DFT results

Calculations on tetragonal Cr₂NiAg [P4/mmm, No. 123] (lattice fixed to that of Cr₂NiCu) with HSE06 yield a calculated band gap of 0.0 eV.
With r2SCAN, we obtain for orthorhombic FeCoPtMn₅ [Pmm2, No. 25] (lattice fixed to that of FeCoPtNi₅) a calculated band gap of 0.0 eV.
Calculations on monoclinic PtS₂F₂ [C2/m, No. 12] with N12-SX yield a calculated band gap of 0.0 eV.
Calculations on cubic Hg₄STe₃ [P4̄3m, No. 215] with SOGGA11-X yield a calculated band gap of 1.3 eV.
With SCAN+rVV10, we obtain for tetragonal V₆MoFe [P4/mmm, No. 123] a calculated band gap of 0.0 eV.
Calculations on tetragonal Pb₅CdSe₃S₃ [P4/mmm, No. 123] with MN15 (remark: doubtful) yield a calculated band gap of 1.9 eV.
Calculations on marcasite-type NiSe₂ with r2SCAN yield a calculated band gap of 0.0 eV.
Calculations on rhombohedral Hg₃ZnSTe₃ [R3m, No. 160] with HSE06 yield a calculated band gap of 0.0 eV.
With TASK, we obtain for rhombohedral Pb₂STe [R3m, No. 160] a calculated band gap of 1.5 eV.
With GW (G0W0@r2SCAN), we obtain for trigonal ZnCdSeTe [P3m1, No. 156] a calculated band gap of 1.8 eV.
Calculations on GeSiC2 [R3m] with HSE06 yield a calculated band gap of 1.1 eV.
With HSE03, we obtain for wolframite-type InNbO₄ (under uniaxial strain of +1.5% in the [010] direction) a calculated band gap of 4.5 eV.
With OFR2, we obtain for hcp Al [P63/mmc] (-0.8% uniaxial strain along [0001]) a calculated band gap of 0.0 eV. Experimentally, unstrained Al (phase not stated) has a band gap of 0 eV (a metal, no gap).
With HSE06, we obtain for trigonal NiAgPd₂In₂ [P3m1, No. 156] (biaxial ε∥ = -1%, (112̄0) plane) a calculated band gap of 0.0 eV.
Calculations on NiAl3 [Pmmm] (-1.6% biaxial strain in the (010) plane) with LDA yield a calculated band gap of 0.0 eV. Measurements on unstrained NiAl3 (Pnma) find a band gap of 0 eV (metallic, no gap).
With M06-SX, we obtain for orthorhombic HfTe₅ [Cmcm, No. 63] a calculated band gap of 0.0 eV. When HfTe5 (Cmcm) is measured, the band gap is 0.01 eV (single crystal, 4.2 K, magneto-infrared Landau level spectroscopy).